DFT results

formula & symmetry & case & lab value & theory & remark & result \\
\hline
NaAgSe & Cmme & - & - & hybrid DFT (HSE06) & - & calculated direct gap Eg,dir 3.370 eV \\
Cu3CaGe & P4mm & - & - & DFT (r2SCAN) & - & crystal density 5.955 g/cm³; ⟨dNN⟩ 2.534 angstrom; unit-cell parameter a 4.182 angstrom; unit-cell edge length c 4.838 angstrom; average distance from the Cu site to its first coordination shell 2.676 angstrom \\
ScZr4TaSi4 & P4/m & - & - & hybrid DFT (HSE06) & doubtful: it includes the strain energy of another functional's geometry & formation energy -0.92 eV/atom \\
Al2ZnNi3 & P4/mmm & - & - & DFT (LDA) & - & cell volume per atom 11.3 Å3/atom \\
TiV2CN2 & Cm & - & - & DFT (PBEsol) & - & min. optical phonon freq. at Γ (imag. as negative) 242.5 cm⁻¹; electron-phonon coupling constant λ 0.608; electron mean free path at 300 K 2.269 nm \\
Mn2Hg2S3Te & Pm & - & - & HSEsol & - & calculated direct gap Eg,dir 0.644 eV; largest local magnetic moment (spin contribution) 4.391 μ_B \\
CoCuSn2 & I-4m2 & - & - & DFT (r2SCAN) & doubtful & cell volume per atom 17.2 Å3/atom \\
Ba2LaRuO6 & P-1 & - & volume = 15.59 Å³/atom (diffraction) & DFT (PBEsol) & not the ground state & cell volume per atom 15.3 Å3/atom \\
Co2CaSiSb & I4mm & - & - & hybrid DFT (HSE06) & - & cell volume per atom 16.8 Å3/atom \\
Hg5CdS4Te2 & P3m1 & - & - & DFT (PBEsol) & - & K0 51 GPa \\
double perovskite TaScBa2O6 & - & - & band gap = 4.66 eV (powder, diffuse reflectance) & hybrid DFT (HSE06) & - & calculated band gap Eg 4.66 eV \\
AgSc2AsSe2 & I-4m2 & +3% uniaxial strain along [100] & - & revTPSS & - & energy difference ΔE with respect to the unstrained lattice 1.405 meV per atom; σ_uniaxial (tensile > 0) 0.470 GPa \\
Cu2Ni3La & P6/mmm & - & formation enthalpy = -128.3 kJ/mol (298 K) & optB88-vdW & doubtful: it includes the strain energy of another functional's geometry & formation energy -0.27 eV/atom \\
Zn2BeSe2Te & P3m1 & - & - & rMS-RPBEl & - & cell volume per atom 23.3 Å3/atom \\
Au3Sc2Ca & P4/mmm & - & - & DFT (PBEsol) & - & min. optical phonon freq. at Γ (imag. as negative) 49.25 cm⁻¹; basal-plane ρe-ph at 300 K 20.06 μΩ·cm; phonon-limited electrical resistivity ρc at 300 K 44.76 μΩ·cm; electron-phonon coupling constant λ 0.456; electron mean free path at 300 K 5.484 nm \\
La2NCl & R-3m & - & - & DFT (r2SCAN) & - & crystal density 6.166 g/cm³; ⟨dNN⟩ 2.701 angstrom; unit-cell parameter a 3.772 angstrom; unit-cell edge length c 21.46 angstrom; mean distance between the nitrogen site and the 6 closest atoms 2.564 angstrom \\
YZrPt4Al2 & P-6m2 & - & - & SCAN & doubtful: it includes the strain energy of another functional's geometry & formation energy -1.43 eV/atom \\
Cd2Hg2SeTe3 & R3m & - & - & PET-OMAD-S (machine-learned potential) & - & polycrystalline shear modulus in the Voigt-Reuss-Hill approximation 11.90 GPa; polycrystalline Young's modulus (Hill) 32.64 GPa; second-order elastic constant C11 62.31 GPa; second-order elastic constant C12 33.86 GPa; second-order elastic constant C13 30.68 GPa; second-order elastic constant C33 66.07 GPa \\
Co5Nb & Cmmm & - & - & hybrid DFT (HSE06) & doubtful: the cell isn't fully relaxed & calculated band gap Eg 0.00 eV \\
Sn2Cd2S3Se & R3m & - & - & MS-PBEl & - & formation energy -0.37 eV/atom \\
Pb4SSe2Te & P2/m & +1.6% biaxial strain in (001), no Poisson relaxation & - & PET-OMat-S (machine-learned potential) & - & energy difference ΔE with respect to the unstrained lattice 4.574 meV per atom; mean in-plane stress σ∥ (positive = tensile) 1.440 GPa \\
Ta4SnC2P & P-6m2 & - & - & DFT (r2SCAN) & - & formation energy -0.64 eV/atom \\
NbTiBa2O6 & Fm-3m & 6 GPa & - & DFT (r2SCAN) & - & unit-cell parameter a 8.014 angstrom; crystal density 6.600 g/cm³; ⟨dNN⟩ 2.164 angstrom; shortest center-to-vertex distance in the Ti coordination polyhedron 1.994 angstrom; longest center-to-vertex distance in the Ti coordination polyhedron 1.994 angstrom; volumetric change -3.065 % \\
HI & Cmc21 & at 1 GPa & HI (C2/c) at ambient pressure: volume = 28.91 Å³/atom (diffraction) & r2SCAN+D4 & - & cell volume per atom 25.5 Å3/atom \\
LiK2AgO2 & I4/mmm & - & - & DFT (LDA) & doubtful: it includes the strain energy of another functional's geometry & formation energy -1.22 eV/atom \\
Cu4AuRh & F-43m & - & - & hybrid DFT (HSE06) & - & min. optical phonon freq. at Γ (imag. as negative) 46.91 cm⁻¹ \\
Al2ScYN4 & P4mm & - & - & hybrid DFT (HSE06) & - & crystal density 4.619 g/cm³; ⟨dNN⟩ 1.984 angstrom; unit-cell parameter a 3.202 angstrom; unit-cell edge length c 8.548 angstrom; mean distance between the aluminum site and the 6 closest atoms 2.162 angstrom \\
Li5Se & P-62m & - & - & MS2 & doubtful: it includes the strain energy of another functional's geometry & formation energy -0.48 eV/atom \\
Bi2TiZr3P2 & P3m1 & - & - & DFT (PBEsol) & without LO-TO splitting & maximum zone-center phonon frequency (no LO-TO splitting) 393 cm⁻¹ \\
Mg2SSe & I-42d & - & - & DFT (LDA) & - & calculated band gap Eg 2.61 eV \\
AlCuNi & Imm2 & constrained to the PtCuAl lattice & - & DFT (r2SCAN) & - & electronic DOS in a window of about ±0.2 eV centered on the Fermi energy 0.468 states/eV per atom; average band velocity magnitude at EF 6.356 10⁵ m/s; direction-averaged Drude plasma frequency 6.532 eV; ⟨ρλ⟩ (orientational average) 8.732 10⁻¹⁶ Ω m² \\
ZnAu2Pt & P4mm & - & - & DFT (PBEsol) & - & second-order elastic constant C13 167.1 GPa; second-order elastic constant C33 197.1 GPa; second-order elastic constant C44 51.91 GPa; direction-averaged Drude plasma frequency 7.192 eV; in-plane Drude plasma frequency 6.939 eV; unscreened plasma frequency along c 7.672 eV \\